Simulation summary

- CdZn₄S₃Te₂ (space group #44): AM05 E_form -0.53 eV/atom
- GaSiTe₃ (space group #12): rVV10 E_form -0.10 eV/atom
- YAgSeS (space group Cm): DFT (PBEsol) E_form -1.29 eV/atom
- SnSi₃Ge₃C (space group #8): BEEF-vdW E_form 0.31 eV/atom
- GaSc₃N₃As (space group #156): RPA@r2SCAN E_form -1.04 eV/atom
- Mg₃CdCu₂ (space group #123): optB88-vdW E_form -0.13 eV/atom
- antifluorite Ca₂Si: vdW-DF3-opt1 E_form -0.50 eV/atom; vs expt.: Ca2Si (Pnma): formation enthalpy -168 kJ/mol (powder, 298 K, Knudsen effusion mass spectrometry and microbalance)
- TiIrBi (space group #216): WC E_form -0.45 eV/atom
- Nb₂Mo₄IrAl (space group #6): SOGGA11 E_form -0.26 eV/atom
- CrHfAs2 (space group P-3m1): DFT (r2SCAN) E_form -0.79 eV/atom
- CuGa2AsS2 (space group I-4m2): PBEsol+D3(BJ) E_form -0.50 eV/atom
- Mg₃Cu₂In (space group #123): r2SCAN+SOC E_form -0.08 eV/atom
- In2GaAlSb2P2 (space group P1): DFT (r2SCAN) E_form -0.34 eV/atom
- Li2CdTiO4 (space group I-4): MS-PBEl E_form -2.17 eV/atom
- KNaLiAs (space group #160): DFT-LDA E_form -0.53 eV/atom
- In₄Bi₃P (space group #215): DFT (PBEsol) E_form 0.04 eV/atom
- PbSi₅C₂ (space group #38): DFT (PBEsol) E_form 0.44 eV/atom
- HfV₂In₄ (space group #139): DFT (r2SCAN) E_form 0.06 eV/atom
- ZnHg₄SSe₄ (space group #44): PET-MAD-S 1.6 (machine-learned potential) E_form -0.37 eV/atom
- KRbLaYTeS₃ (space group #6): DFT (PBEsol) E_form -1.77 eV/atom
- Ba₂PtSe (space group #123): hybrid DFT (HSE06) (remark: doubtful: it includes the strain energy of another functional's geometry) E_form -1.51 eV/atom
- BiNbO₄ (space group #15): r2SCAN+D3(BJ)-ATM (remark: doubtful: it includes the strain energy of another functional's geometry) E_form -2.31 eV/atom
- PbN₃Cl (space group #11): MACE-MPA-0 (machine-learned potential) E_form -0.15 eV/atom
- Ni3Sn-type Ti₃In: hybrid DFT (HSE06) E_form -0.15 eV/atom
- YLu₃Zn₂In₂ (space group #115): DFT (PBEsol) E_form -0.39 eV/atom
- SiAsS (space group #2): rev-vdW-DF2 E_form -0.34 eV/atom
- SrGeF₆ (space group #166): DFT (r2SCAN) E_form -3.33 eV/atom
- TaRh₂Zn (space group #139): WC E_form -0.60 eV/atom
- GeMoCSn (space group #115): r2SCAN+rVV10 E_form 0.68 eV/atom
- CsLiS (space group #129): hybrid DFT (HSE06) E_form -1.26 eV/atom
- Sc₂NbGaC (space group #123): WC E_form -0.57 eV/atom
- KRbAl₂S₄ (space group #6): SG4 E_form -1.20 eV/atom